According to PBE, W3SiGe5 in Fmm2 has an average volume per atom of 15 Å3/atom.

When CdS (P63mc) is measured, the volume is 25.12 Å³/atom (diffraction). At the PBEsol level, hexagonal cadmium monosulfide shows an average volume per atom of 25 Å3/atom.

At the MACE-MPA-0 (machine-learned potential) level, Ca2SeSO6 in Pmn21 shows an average volume per atom of 15 Å3/atom.

Experiment gives LiAg (Pm-3m) a volume of 15.90 Å³/atom (diffraction). At the LAK level, LiAg in P4/mmm shows an average volume per atom of 17 Å3/atom.

At the SevenNet-0 (machine-learned potential) level, MnW in Pm-3m shows an average volume per atom of 14 Å3/atom.

In the lab, LaN (Fm-3m) shows a volume of 18.30 Å³/atom (diffraction). At the RPBE level, rock-salt lanthanum mononitride shows an average volume per atom of 19 Å3/atom.

At the PBEsol level, SnGe5C6 in P31m shows an average volume per atom of 12 Å3/atom.

At the rigid-ion Morse (force field) level, Mg2ZnO3 in Cmc21 shows an average volume per atom of 12 Å3/atom.

According to PET-MAD-S 1.6 (machine-learned potential), PdAu2Cu3Sn6 in R3 has an average volume per atom of 20 Å3/atom.

At the LDA level, double perovskite Sr2LiReO6 in Fm-3m shows an average volume per atom of 12 Å3/atom.

According to PBEsol, LiBiO3 (lithium bismuthate) in R-3c has an average volume per atom of 12 Å3/atom.

At the r2SCAN level, SnCSi22 in P1 shows an average volume per atom of 20 Å3/atom.

Experimentally, LuVO4 (I41/amd) has a volume of 12.80 Å³/atom (298 K, diffraction). At the PBE level, zircon-type lutetium vanadate in I41/amd shows an average volume per atom of 13 Å3/atom.

As measured, Pb2MoO5 (C2/m) has a volume of 16.98 Å³/atom (diffraction). According to SevenNet-0 (machine-learned potential), Pb2MoO5 (lead oxymolybdate) in C2/m has an average volume per atom of 19 Å3/atom.

At the PBEsol level, Cd5S2SeTe2 in R3m shows an average volume per atom of 29 Å3/atom.

At the MACE-MPA-0+D3(BJ) (machine-learned potential) level, TaNbP2 in Pc shows an average volume per atom of 15 Å3/atom.

At the PET-OMat-S (machine-learned potential) level, HfZrN2 in Pmmn shows an average volume per atom of 12 Å3/atom.

At the MACE-MPA-0 (machine-learned potential) level, TiTaGeSi3 in C2 shows an average volume per atom of 15 Å3/atom.

At the PET-OMAD-S (machine-learned potential) level, HfSi2N4 in Pm shows an average volume per atom of 12 Å3/atom.

According to PET-MAD-S 1.6 (machine-learned potential), In4As3N in P-43m has an average volume per atom of 25 Å3/atom.

According to MACE-MPA-0 (machine-learned potential), FeCo2Ni4 in R-3m has an average volume per atom of 11 Å3/atom.

When CuCl2 (C2/m) is measured, the volume is 21.92 Å³/atom (diffraction). At the SevenNet-0+D3(BJ) (machine-learned potential) level, tolbachite (copper dichloride) in C2/m shows an average volume per atom of 21 Å3/atom.

At the PBE level, RuNiAl2 in P4/mmm shows an average volume per atom of 13 Å3/atom.

According to PBE+D3(BJ), WSTe in P-3m1 has an average volume per atom of 21 Å3/atom.

According to PBEsol, Al2B3P5 in Cm has an average volume per atom of 15 Å3/atom.

At the PET-MAD-S 1.6 (machine-learned potential) level, HgZn3TeSe3 in Cm shows an average volume per atom of 26 Å3/atom.

At the SevenNet-0 (machine-learned potential) level, Zn5SeTe4 in R3m shows an average volume per atom of 28 Å3/atom.

At the optB88-vdW level, Zr3NbMo2N6 in Cm shows an average volume per atom of 12 Å3/atom.

When PtIn2 (Fm-3m) is measured, the volume is 21.37 Å³/atom (diffraction). At the PBE level, damiaoite (PtIn2) shows an average volume per atom of 23 Å3/atom.

As measured, SiO2 (P3221) has a volume of 12.58 Å³/atom (298 K, diffraction). According to BKS (force field), alpha-quartz silicon(IV) oxide in P3221 has an average volume per atom of 13 Å3/atom.

According to MACE-MPA-0+D3(BJ) (machine-learned potential), HfZrN2S in Cm has an average volume per atom of 14 Å3/atom.

According to PET-OMat-S (machine-learned potential), LiZrPt6 in P4/mmm has an average volume per atom of 16 Å3/atom.